First-principles data

| Crystal | Symmetry | observed | Method | Volume [Å3/atom] |
|---|---|---|---|---|
| Co2(PO4)Cl | I4_1/amd | Co2(PO4)Cl (C2/c): volume 13.02 Å³/atom (diffraction) | r2SCAN+U+rVV10 | 12.8 |
| SrCoReO6 | P4/nmm | - | r2SCAN+U | 12.9 |
| Mn2GeSe4 | I-42m | Mn2GeSe4 (Pnma): volume 23.35 Å³/atom (diffraction) | DFT-r2SCAN | 26.4 |
| Fe2ClF5 | Imm2 | - | r2SCAN+rVV10 | 13.8 |
| TlBaPO4 | Pnma | - | HSEsol | 15.7 |
| Li2BaGeS4 | I-42m | - | r2SCAN+rVV10 | 22.2 |
| Mg2ReO4 | Imm2 | - | DFT-r2SCAN | 10.9 |
| Cs2SiP2 | Ibam | volume 32.66 Å³/atom (diffraction) | DFT-r2SCAN | 33.4 |
| He2MnMoF6 | Fm-3m | - | DFT-r2SCAN | 13.3 |
| rhombohedral BiAlO3 | R3c | - | HSE06+D3 | 10.7 |
| MnBr2 | P4_2/nmc | - | r2SCAN+U+rVV10 | 30.6 |
| CsMnH3 | P6_3/mmc | - | r2SCAN+rVV10 | 15.5 |
| CI4 | I-42m | - | r2SCAN+rVV10 | 36.5 |
| Mn2RhCu | I4/mmm | - | DFT-r2SCAN | 13.3 |
| Ba3H5Cl | R3m | - | r2SCAN+rVV10 | 20.6 |
| CaMnF4 | I41/amd | - | DFT-r2SCAN | 12.4 |